r2SCAN meta-GGA run on NbRhAu (I4mm) finished: volume per atom = 16 Å3/atom
r2SCAN meta-GGA run on Ag5Te2Se (C2/c), -2.4% biaxial strain in the (001) plane finished: volume per atom = 25 Å3/atom
DFT (PBEsol) run on TiBi2 (Pnma) finished: volume per atom = 24 Å3/atom
PET-OMat-S (machine-learned potential) run on Ti4TaSi5 (P4/mmm) finished: volume per atom = 15 Å3/atom
PET-OMat-S (machine-learned potential) run on TiPt5P (P4/mmm) finished: volume per atom = 15 Å3/atom
PET-OMat-S (machine-learned potential) run on CsIO3 (cesium iodate) (R3m) finished: volume per atom = 22 Å3/atom; vs experimental value: volume 20.37 Å³/atom (296 K, diffraction)
DFT-LDA run on RuCo3GeSi3 (R3), -2% biaxial strain parallel to (0001) finished: volume per atom = 11 Å3/atom
DFT (PBEsol) run on Ca2MgAg4Ga3 (P-4m2) finished: volume per atom = 21 Å3/atom
HSE12s run on Sr4Au3Sb (I4/mmm) finished: volume per atom = 30 Å3/atom
PET-OMat-S (machine-learned potential) run on AuNiPd2 (P3m1) finished: volume per atom = 15 Å3/atom
DFT (PBEsol) run on β-molybdenum digermanide, uniaxial [100] strain of -1.5% finished: volume per atom = 15 Å3/atom; vs experimental value: unstrained MoGe2 (Pnma): volume 15.65 Å³/atom (diffraction)
EAM (force field) run on ordered Zr0.5Ti0.5Pt5 (C2/m) finished: volume per atom = 16 Å3/atom
r2SCAN meta-GGA run on BeHg3S4 (I-42m) finished: volume per atom = 23 Å3/atom
r²SCAN+D3(BJ) run on Bi4Te3 (R-3m) finished: volume per atom = 35 Å3/atom
r2SCAN meta-GGA run on Ti3VC2P2 (P3m1) finished: volume per atom = 12 Å3/atom
HSE06 hybrid DFT run on ordered Zn0.8Hg0.2Se0.2Te0.8 (I4mm) finished: volume per atom = 25 Å3/atom
BLYP run on BaSr2SnO (P4/mmm) finished: volume per atom = 31 Å3/atom
DFT (PBEsol) run on Ga3AlBAs5 (R3m) finished: volume per atom = 21 Å3/atom
r2SCAN meta-GGA run on PbCd4Te5 (I4/mmm) finished: volume per atom = 29 Å3/atom
r²SCAN+rVV10+SOC run on Ti6TaAl5 (Cmmm) finished: volume per atom = 16 Å3/atom
rev-vdW-DF2 run on Hf3Br2Cl4 (P3m1), -2.25% biaxial strain parallel to (0001) finished: volume per atom = 21 Å3/atom
BEEF-vdW run on InAl3NAs3 (Pmm2) finished: volume per atom = 21 Å3/atom
MACE-MPA-0 (machine-learned potential) run on La2Ni3 (Cmce) finished: volume per atom = 19 Å3/atom; vs experimental value: volume 19.68 Å³/atom (diffraction)
PBEsol+SOC run on ordered Al4.5Ga1.5N (P-3m1) finished: volume per atom = 16 Å3/atom
r2SCAN meta-GGA run on FeCo5 (Cmmm) finished: volume per atom = 11 Å3/atom
DFT (PBEsol) run on Ir6NiRu (Cmmm), -1.2% biaxial strain parallel to (001) finished: volume per atom = 13 Å3/atom
r2SCAN meta-GGA run on CO2 (carbon dioxide) (Cc) finished: volume per atom = 8 Å3/atom; vs experimental value: CO2 (Pa-3): volume 14.82 Å³/atom (150 K, diffraction)
r2SCAN meta-GGA run on MgCoPd2B (P4/mmm) finished: volume per atom = 13 Å3/atom
r2SCAN meta-GGA run on Mg7Sn (Fm-3m), +2% biaxial strain parallel to (001) finished: volume per atom = 23 Å3/atom
DFT-LDA run on Nb3C2 (P4/mbm) finished: volume per atom = 12 Å3/atom
r2SCAN meta-GGA run on SrCu3O4 (P4/mmm) finished: volume per atom = 13 Å3/atom
DFT (PBEsol) run on Ti5In2 (C2/m), uniaxial [001] strain of -2% finished: volume per atom = 17 Å3/atom